* Tl2Hg3S4 (C2/c): B3LYP (remark: it relaxed far from the starting structure) E_f -0.3 eV atom⁻¹
* klockmannite CuSe (P63/mmc): MS2 E_f 0.0 eV atom⁻¹ [lab value: formation enthalpy -39.5 kJ/mol (298 K)]
* tetragonal triuranium silicide: DFT-PBEsol E_f -0.2 eV atom⁻¹ [lab value: formation enthalpy -22 kcal/mol (298 K)]
* CsNbB2O6 (Pmn21): DFT (LDA) E_f -2.8 eV atom⁻¹
* calomel (dimercury dichloride): rev-vdW-DF2 E_f -0.6 eV atom⁻¹ [lab value: formation enthalpy -265 kJ/mol for Hg2Cl2 (298 K)]
* tantalum(IV) chloride (C2/m): r2SCAN0 E_f -1.6 eV atom⁻¹ [lab value: formation enthalpy -705 kJ/mol (monoclinic, 298 K)]
* hafnium tin carbide MAX phase (P63/mmc): DFT-HSE06 E_f -0.8 eV atom⁻¹
* Tl6SeI4 (P4/mnc): optB86b-vdW E_f -0.6 eV atom⁻¹ [lab value: formation enthalpy -609.7 kJ/mol (298 K, EMF)]
* tetragonal barium dioxide (I4/mmm): DFT-HSE06 E_f -1.9 eV atom⁻¹ [lab value: formation enthalpy -2.18 eV/atom (tetragonal, 298 K)]
* calcium metagermanate perovskite (Pnma): DFT-PBEsol E_f -2.4 eV atom⁻¹ [lab value: CaGeO3 (triclinic, P-1): formation enthalpy -1285.3 kJ/mol (298 K)]
* monoclinic TaNi3: LAK E_f -0.2 eV atom⁻¹
* rhodium sesquioxide (R-3c): HSE06+D3 E_f -0.8 eV atom⁻¹ [lab value: Rh2O3 (phase not stated): formation enthalpy -91.5 kcal/mol (298 K)]
* 1T-titanium(IV) telluride: vdW-DF3-opt2 E_f -0.7 eV atom⁻¹ [lab value: formation enthalpy -50.9 kcal/mol]
* delafossite copper(I) aluminate (R-3m): DFT-HSE06 E_f -2.2 eV atom⁻¹
* alpha-tricadmium diphosphide: DFT-PBEsol E_f 0.0 eV atom⁻¹ [lab value: formation enthalpy -120 kJ/mol, or -0.24 eV/atom (298 K, thermochemical tables)]
* rhombohedral perovskite caesium germanium iodide: r2SCANh E_f -1.0 eV atom⁻¹
* filled skutterudite CeRu4Sb12: rVV10 E_f -0.2 eV atom⁻¹
* rock-salt strontium sulphide: r2SCAN0 E_f -2.5 eV atom⁻¹ [lab value: formation enthalpy -473 kJ/mol (298 K, thermochemical tables)]
* bismuth oxyselenide (I4/mmm): MS2 E_f -1.0 eV atom⁻¹ [lab value: formation enthalpy -438 kJ/mol (give or take 0.035, at 298 K, from decomposition pressures)]
* Ba3Sr2Ti5O15 (C2/m): DFT-PBE E_f -3.1 eV atom⁻¹
* CsIO3 (R3m): r2SCAN+rVV10, corrected for spin-orbit coupling E_f -1.1 eV atom⁻¹ [lab value: CsIO3 (phase not stated): formation enthalpy -525.9 kJ/mol (298 K)]
* celestine (strontium sulphate) (Pnma): B3LYP E_f -2.3 eV atom⁻¹ [lab value: formation enthalpy -345.3 kcal/mol (celestite, 298 K)]
* AlB2-type magnesium diboride: DFT-PBEsol E_f -0.1 eV atom⁻¹ [lab value: formation enthalpy -51.5 kJ/mol, or -0.178 eV/atom (calorimetry)]
* wurtzite MgTe (P63mc): LAK E_f -1.0 eV atom⁻¹ [lab value: formation enthalpy -208 kJ/mol (wurtzite (B4), 298 K)]
* K3Ta2AsS11 (Cc): r2SCAN+rVV10 E_f -1.0 eV atom⁻¹
* orthorhombic GeS2 (Fdd2): BLYP (remark: it relaxed far from the starting structure) E_f -0.3 eV atom⁻¹ [lab value: GeS2 (phase not stated): formation enthalpy -125.4 kJ/mol (298 K)]
* M'-YTaO4 (P2/c): rVV10 E_f -3.5 eV atom⁻¹ [lab value: formation enthalpy -2067 kJ/mol (M' monoclinic, powder, 298 K, oxide melt solution calorimetry with literature oxide enthalpies)]
* scheelite hafnium germanate: DFT-r2SCAN E_f -2.8 eV atom⁻¹
* dysprosium gallium garnet (DGG): r2SCAN0 E_f -2.9 eV atom⁻¹
* cubic lithium sulphide: BLYP E_f -1.5 eV atom⁻¹ [lab value: formation enthalpy -446.6 kJ/mol (298 K)]
* rock-salt sodium fluoride (Fm-3m), r2SCAN-optimized structure: RPA E_f -3.0 eV atom⁻¹ [lab value: formation enthalpy -576.5 kJ/mol, or -2.988 eV/atom (rocksalt, 298 K)]
* Ni31Si12 (P321): rVV10 E_f -0.4 eV atom⁻¹ [lab value: formation enthalpy -1850 kJ/mol]